First-principles data

| Formula | Space group | System | Method | Remark | Result | expt. |
|---|---|---|---|---|---|---|
| CmNi2 | Fd-3m, No. 227 | - | DFT-r2SCAN | not the ground state | volume 15 Å³/atom | - |
| AlGeO3 | P-31m, No. 162 | at 10 GPa | DFT-r2SCAN | doubtful: two programs disagree under PBEsol | shortest distance from Ge to its first shell of neighbours 1.766 Å; longest distance from Ge to its first shell of neighbours 1.766 Å | - |
| Hf2SiO | P63/mmc | +0.5% biaxial strain in the (0001) plane | DFT-PBEsol | - | density of states within about 0.2 eV of the Fermi level 0.288 states/eV per atom; energy relative to the unstrained cell 0.484 meV/atom; mean in-plane stress, positive in tension 1.081 GPa | - |
| Nb2ReZn | P4/mmm, No. 123 | - | r²SCAN+rVV10 | - | volume 16 Å³/atom | - |
| Mg2PtSi | P6_3/mmc, No. 194 | - | r²SCAN-L | - | volume 17 Å³/atom | volume 16.73 Å³/atom (diffraction) |
| NaScH4 | Cmcm | - | DFT-r2SCAN | - | density 1.694 g/cm³; mean distance to the nearest neighbour 2.007 Å; lattice constant a 7.056 Å; lattice constant b 6.191 Å; lattice constant c 6.462 Å; mean distance from the Sc site to its 4 nearest neighbours 1.977 Å | - |
| Cs3Rb2CuSb2 | R-3m, No. 166 | - | rev-vdW-DF2 | - | volume 43 Å³/atom | - |
| BaSrCu3O5 | Amm2 | - | DFT-r2SCAN | - | lowest optical phonon at the zone centre (negative if imaginary) 50.87 cm⁻¹ | - |
| chromium silicon telluride | R-3, No. 148 | +2.4% uniaxial strain along [1-100], other dimensions held | DFT (LDA) | - | net moment 0.6 μB/atom | unstrained CrSiTe3 (R-3): saturation moment per atom 0.56 μB (single crystal, 2 K, vibrating sample magnetometry) |
| LuAl2N3 | Imm2, No. 44 | - | DFT-PBEsol | - | volume 12 Å³/atom | - |
| Hf2TiMnAl3 | P6mm | - | DFT-PBEsol | - | volume 16 Å³/atom | - |
| greenockite (cadmium sulfide) | - | -0.5% uniaxial strain along [1-100] | DFT-r2SCAN | - | volume 25 Å³/atom | unstrained CdS (P63mc): volume 25.12 Å³/atom (diffraction) |
| Ag3InAl2Se6 | I-4 | - | r²SCAN+D3(BJ) | - | energy of formation -0.6 eV/atom | - |
| HfTiIn | P4/nmm, No. 129 | on the lattice of HfZrIn | DFT-PBEsol | without LO-TO splitting | top optical phonon 188 cm-1 | - |
| GaPSiS | P3m1, No. 156 | - | PET-OMat-S+D3(BJ) (machine-learned potential) | - | bulk modulus 41 GPa | - |
| MgCuO2 | Cmme | - | DFT-r2SCAN | - | lowest optical phonon at the zone centre (negative if imaginary) 143.7 cm⁻¹ | - |